First-principles data

Q: What does PBE+D3 give for YIG (Y3Fe5O12)?
A: The static dielectric constant is 26.6.
When it is measured, the static permittivity is 15 (garnet, ceramic).

Q: What does r²SCAN, with HSE06's ε∞ give for spinel CdCr2S4 (Fd-3m) (remark: with the DFT code's ε∞)?
A: The static dielectric constant is 10.4.
In experiments on CdCr2S4 (Fd-3m), the static permittivity is 9.66 (spinel, 79 K).

Q: What does r²SCAN+rVV10, with HSE06's ε∞ give for BaGd2ZnO5 (Pnma)?
A: The static dielectric constant is 19.9.
When it is measured, the static permittivity is 17.2 (ceramic, at 9.8 GHz).

Q: What does BLYP give for alpha-CsCl (Pm-3m)?
A: The static dielectric constant is 12.7.
When CsCl (Pm-3m) is measured, the static permittivity is 7.2 (table mostly at 300 K).

Task: estimate the r²SCAN+rVV10 result for LiH (Fm-3m).
Answer: static dielectric constant 13.2
Experimentally, LiH (Fm-3m) has a static permittivity of 12.9 (298 K, lithium-7 isotope).

Q: What does r²SCAN+D4 give for B1 CsF?
A: The static dielectric constant is 8.2.
Experiment gives it a static permittivity of 7.27 (4.2 K).

Task: estimate the r²SCAN+D3 result for KTP-type TlTiO(PO4) (remark: D3 may have made this false).
Answer: static dielectric constant 25.4

Q: What does GGA-PBEsol give for tetragonal CaWO4?
A: The static dielectric constant is 11.5.
In experiments on CaWO4 (I41/a), the static permittivity is 10.7 (powder, microwave permittivity measurement).

Task: estimate the HSEsol result for monoclinic Li2CO3.
Answer: static dielectric constant 5.3
As measured, Li2CO3 (C2/c) has a static permittivity of 4.9 (291 K, at 0.2 MHz).

Q: What does B3LYP give for BaSm2ZnO5 (Pnma)?
A: The static dielectric constant is 25.8.
As measured, BaSm2ZnO5 (Pnma) has a static permittivity of 19.5 (ceramic, at microwave frequency).

Q: What does r²SCAN+rVV10 give for B1 LiCl?
A: The static dielectric constant is 11.0.
As measured, LiCl (Fm-3m) has a static permittivity of 11.9.

Q: What does r²SCAN+D3 give for ZnTa2O6 (P42/mnm)?
A: The static dielectric constant is 37.8.
Experimentally, ZnTa2O6 (Pbcn) has a static permittivity of 38 (ceramic, 298 K).

Task: estimate the BLYP result for LiIO3 (P6_3).
Answer: static dielectric constant 8.1
In the lab, it shows a static permittivity of 6.6 (for longitudinal-wave transducer element).

Task: estimate the HSE result for SrGeO3 (Pm-3m).
Answer: static dielectric constant 20.9
As measured, SrGeO3 (Pm-3m) has a static permittivity of 100 (perovskite, approximate, powdered compact, capacitance at 100 kHz, decompressed high-pressure phase, far-IR reflectivity and capacitance).

Q: What does r²SCAN+rVV10 give for rocksalt RbI (Fm-3m)?
A: The static dielectric constant is 4.5.
As measured, RbI (Fm-3m) has a static permittivity of 4.94.

Q: What does r²SCANh give for BaGa2Si2O8 (C2/c)?
A: The static dielectric constant is 7.8.
Experimentally, BaGa2Si2O8 (phase not stated) has a static permittivity of 7.6 (ceramic, microwave frequency).

Q: What does revPBE+D3 give for cryolite (Na3AlF6)?
A: The static dielectric constant is 6.5.
In the lab, it shows a static permittivity of 6 (bulk value).

Q: What does PBE0 give for rock-salt EuSe (Fm-3m)?
A: The static dielectric constant is 12.8.
As measured, EuSe (Fm-3m) has a static permittivity of 9.4.

Task: estimate the RPBE result for stibnite Sb2S3 (remark: it relaxed far from the starting structure).
Answer: static dielectric constant 36.5
In experiments on it, the static permittivity is 180 (stibnite, along c, 298 K, at 1 kHz).

Q: What does r²SCAN+D4 give for BaHo2ZnO5 (Pnma)?
A: The static dielectric constant is 18.3.
When it is measured, the static permittivity is 17.2 (ceramic, at 9.8 GHz).

Q: What does r²SCAN give for orthorhombic LaGaO3 (Pnma)?
A: The static dielectric constant is 27.1.
As measured, it has a static permittivity of 25 (distorted perovskite).

Q: What does HSE06+D3 give for sanbornite (BaSi2O5)?
A: The static dielectric constant is 7.5.
When it is measured, the static permittivity is 6.7 (polycrystal, 92% dense, Hakki-Coleman resonator).

Task: estimate the GGA-PBE result for Mg2Si (Fm-3m).
Answer: static dielectric constant 23.5
In experiments on it, the static permittivity is 20 (300 K, quoted from Madelung's handbook).

Q: What does r²SCAN+D4 give for fergusonite LaNbO4 (C2/c)?
A: The static dielectric constant is 23.8.
In the lab, it shows a static permittivity of 19.3 (powder, microwave dielectric measurement).

Q: What does r²SCAN give for GaN?
A: The static dielectric constant is 9.9.
In the lab, it shows a static permittivity of 9 (300 K).

Task: estimate the BLYP result for B1 RbBr.
Answer: static dielectric constant 6.0
In experiments on it, the static permittivity is 4.9.

Task: estimate the HSEsol result for K2CrO4 (Pnma).
Answer: static dielectric constant 7.9
Measurements on K2CrO4 (Pnma) find a static permittivity of 7.31 (291 K, at 63 MHz, powder value converted to compact solid, high-frequency powder measurement).

Task: estimate the HSE06+D3 result for NaBa4Sb3O12 (Im-3m).
Answer: static dielectric constant 21.2
Experiment gives it a static permittivity of 14.8 (cubic, at 1 MHz).

Q: What does GGA-PBEsol give for scheelite-type BaMoO4?
A: The static dielectric constant is 10.1.
When it is measured, the static permittivity is 9.84 (microwave dielectric measurement).

Task: estimate the r²SCAN+rVV10 result for chalcopyrite-type ZnGeP2.
Answer: static dielectric constant 12.1
In the lab, it shows a static permittivity of 11.48 (chalcopyrite).

Task: estimate the RPBE result for rocksalt SrO (Fm-3m).
Answer: static dielectric constant 23.6
In the lab, it shows a static permittivity of 13.3 (cubic).

Q: What does HSE give for chalcopyrite CuGaS2 (I-42d)?
A: The static dielectric constant is 8.8.
As measured, CuGaS2 (I-42d) has a static permittivity of 7.6.